{"compound": "LaSF", "space_group": "P4/nmm, no. 129", "lab value": "volume = 18.96 Å³/atom (diffraction)", "method": "DFT (LDA)", "volume [Å³ per atom]": 18}
{"compound": "NaNCO", "space_group": "R3m", "system": "+2% biaxial strain in the (11-20) plane", "lab value": "unstrained NaNCO (R3m): volume = 13.93 Å³/atom (diffraction)", "method": "DFT-PBEsol", "volume [Å³ per atom]": 15}
{"compound": "zinc blende ZnS", "lab value": "volume = 19.09 Å³/atom (diffraction)", "method": "PET-OMAD-S+D3(BJ) (machine-learned potential)", "volume [Å³ per atom]": 19}
{"compound": "TaTiC", "space_group": "R3m, no. 160", "method": "PET-OMat-S (machine-learned potential)", "volume [Å³ per atom]": 14}
{"compound": "InAl2NAs2", "space_group": "I-4m2, no. 119", "method": "rSCAN", "volume [Å³ per atom]": 19}
{"compound": "hexagonal La2O2S", "lab value": "volume = 19.70 Å³/atom (diffraction)", "method": "DFT-PBE", "volume [Å³ per atom]": 20}
{"compound": "NbRh", "space_group": "P4/mmm, no. 123", "lab value": "volume = 15.38 Å³/atom (diffraction)", "method": "DFT (LDA)", "volume [Å³ per atom]": 15}
{"compound": "ZnSe", "system": "+3% isotropic strain within the (110) plane", "lab value": "unstrained ZnSe (F-43m): volume = 22.55 Å³/atom (diffraction)", "method": "DFT-PBEsol", "volume [Å³ per atom]": 23}